Simulation summary

Within HSE06, trigonal Bi2S3 (#159) ((0001)-plane biaxial strain: +1.6%) is found to have an average electron effective mass of 0.27 m_e. As measured, Bi2S3 (Pnma) has an electron mass of 0.76 m_e (polycrystal, 3.4e+19 carriers per cm³, 295 K).